Calculations on Lu₂CdS₄ thiospinel with MACE-MPA-0 (machine-learned potential) yield a longitudinal wave velocity of the polycrystalline aggregate of 4.082 km s⁻¹, a shear sound speed (polycrystalline) of 1.959 km s⁻¹ and an elastic-constant Debye temperature T_D of 225.3 K.
With r2SCAN, we obtain for orthorhombic MnCoPtNi (Pmmm, no. 47) ((001) biaxial strain, ε = +1.5%) a DOS within ~0.2 eV of E_F of 0.527 states/eV per atom, a mean Fermi velocity ⟨v_F⟩ of 5.127 10⁵ m/s, a spin polarization near the Fermi level of -32.11 % and a maximum spin magnetic moment on a single atom of 3.806 μB.
Calculations on trigonal GaAl₂ (P3̄m1, no. 164) (ε_[0001] = +1.5%, uniaxial) with PBE yield a mean atomic volume of 17.3 Å3/atom.
When unstrained Ba3BPO3 (P63/mmc) is measured, the volume is 22.13 Å³/atom (diffraction). Calculations on Ba3BPO3 (P63/mmc) (+1% biaxial strain in the (0001) plane) with PET-MAD-S 1.6+D3(BJ) (machine-learned potential) yield a mean atomic volume of 22.2 Å3/atom.
Calculations on hexagonal NaMgP (P6₃mc, no. 186) (+2.25% biaxial (0001) strain at constant perpendicular cell length) with LDA yield an avg. NN distance r_NN of 2.641 Å, a d_min(Mg–first shell) of 2.529 Å and a maximum first-shell bond length around magnesium of 2.529 Å.
Experiment gives unstrained WS2 (2H, P63/mmc) a = 3.16 Å. Experiment gives unstrained WS2 (P63/mmc) a density of 7.73 g/cm³. Calculations on 2H-WS₂ (P6₃/mmc, no. 194) ((0001) biaxial strain, ε = +1.5%) with rVV10 yield a lattice parameter along the a axis of 3.262 Å, a c lattice constant of 12.40 Å, a theoretical density of 7.208 g cm⁻³, an avg. NN distance r_NN of 2.451 Å, a d_min(W–first shell) of 2.451 Å and a maximum first-shell bond length around tungsten of 2.451 Å.
Calculations on monoclinic ordered Sn₀.₆Si₀.₄ (Cm, no. 8) with r2SCAN yield a ΔH_f of 0.11 eV atom⁻¹.
Measurements on Hf3N4 (I-43d) find a band gap of 1.8 eV (cubic (c-Hf3N4)). With HSE06@PBE, we obtain for cubic Hf3N4 (I-43d) a calculated band gap E_g of 2.10 eV.
Calculations on trigonal WMo₂ (P3̄m1, no. 164) (ε_[0001] = +3%, uniaxial) with PET-OMat-S (machine-learned potential) yield a lowest zone-center optical phonon frequency (negative if imaginary) of 179.0 1/cm.
Calculations on monoclinic Ga₅AlN₆ (Cm, no. 8) with PBEsol+D3(BJ) yield a hole eff. mass (directional harmonic avg.) of 0.440 m_e.
With HSE06@PBE, we obtain for cubic Rb₂KInF₆ ((001) biaxial strain, ε = +3.6%) a calculated minimum vertical band gap of 7.538 eV.
With PBEsol, we obtain for Fe3C (Pnma) (+0.75% biaxial strain in the (100) plane) a maximum first-shell bond length around iron of 1.968 Å.
Calculations on PbTi2SnS6 (P4/mmm) with MACE-MPA-0 (machine-learned potential) yield a ΔH_f of -0.73 eV atom⁻¹.
With r2SCAN, we obtain for Nb6PtAu (Pm-3) (-1.6% biaxial strain in the (001) plane) a mean atomic volume of 17.1 Å3/atom.
Calculations on monoclinic SnGeSiN₄ (Cm, no. 8) ((001) biaxial strain, ε = -0.5%) with PBEsol yield a conduction-band effective mass of 0.29 m_e.
With LDA, we obtain for tetragonal ordered Si₀.₇₅Sn₀.₂₅ (P4̄m2, no. 115) (+1.6% biaxial (001) strain at constant perpendicular cell length) a lowest zone-center optical phonon frequency (negative if imaginary) of 97.17 1/cm.
Calculations on CaCu5-type YNi₅ with WC yield a total magnetic moment per atom of 0.23 μB per atom.
As measured, CdGa2O4 (Fd-3m) has a formation enthalpy of -1355 kJ/mol (298 K). Calculations on CdGa₂O₄ spinel with PBEsol (remark: doubtful: it includes the strain energy of another functional's geometry) yield a ΔH_f of -1.71 eV atom⁻¹.
With MACE-MPA-0 (machine-learned potential), we obtain for cubic V₆GaGe (Pm3̄, no. 200) ((001) biaxial strain, ε = -1%) a mean atomic volume of 13.2 Å3/atom.
With PBE, we obtain for tetragonal CrAu₄ (I4/m, no. 87) (AFM, alternating (001) planes) a mean atomic volume of 17.3 Å3/atom.
Calculations on monoclinic ordered GaP₀.₂₅As₀.₂₅Sb₀.₅ (Pm, no. 6) (ε_[100] = +2.4%, uniaxial) with PBEsol yield a mean atomic volume of 25.2 Å3/atom.
Calculations on orthorhombic ordered Hf₀.₂₅Zr₀.₂₅Ti₀.₅O₂ (C222, no. 21) ((001) biaxial strain, ε = +3%) with PBE yield a ΔE vs. the undeformed cell of 13.41 meV per atom and a mean biaxial stress (tension positive) of 5.627 GPa.
With PBEsol, we obtain for tetragonal HfGeO₄ (P4/nbm, no. 125) a lowest zone-center optical phonon frequency (negative if imaginary) of 124.0 1/cm.
With PBE, we obtain for ilmenite NiTiO₃ (R3̄, no. 148) (ε_[11̄00] = -1.2%, uniaxial) (remark: doubtful) a conduction-band effective mass of 2.46 m_e.
In the lab, MgAg (Pm-3m) shows a band gap of 0 eV (metallic, no gap). With PBEsol, we obtain for orthorhombic MgAg (Cmcm, no. 63) a calculated band gap E_g of 0.00 eV.
Calculations on trigonal ordered Si₀.₅Ge₀.₅ (P3m1, no. 156) ((0001) biaxial strain, ε = +3.6%) with PET-OMAD-S (machine-learned potential) yield a lowest zone-center optical phonon frequency (negative if imaginary) of 63.99 1/cm.
Calculations on monoclinic ZrGeSiN₄ (Cm, no. 8) with PBEsol (remark: doubtful) yield an avg. NN distance r_NN of 1.858 Å and a lattice parameter along the a axis of 10.39 Å.
With PBEsol, we obtain for hexagonal TaGe (P6₃/mmc, no. 194) (4 GPa, relaxed from the NiAs prototype) a mean atomic volume of 16.1 Å3/atom.
With PBEsol, we obtain for rhombohedral MnTiO₃ (R3c, no. 161) (at a pressure of 2.5 GPa) a conduction-band effective mass of 1.82 m_e.
With PET-OMAD-S (machine-learned potential), we obtain for Ge2Sb2S5 (Cm) (+0.8% uniaxial strain along [001]) a ΔE vs. the undeformed cell of 0.172 meV per atom and a σ (uniaxial, tension positive) of 0.354 GPa.
With revPBE, we obtain for CsSnI2Br (P4/mmm) (+2.4% biaxial strain in the (001) plane) a lowest zone-center optical phonon frequency (negative if imaginary) of -66.88 1/cm.
Calculations on tetragonal Na₃V₆N₁₁ (P4bm, no. 100) with SevenNet-l3i5+D3(BJ) (machine-learned potential) yield a mean atomic volume of 13.4 Å3/atom.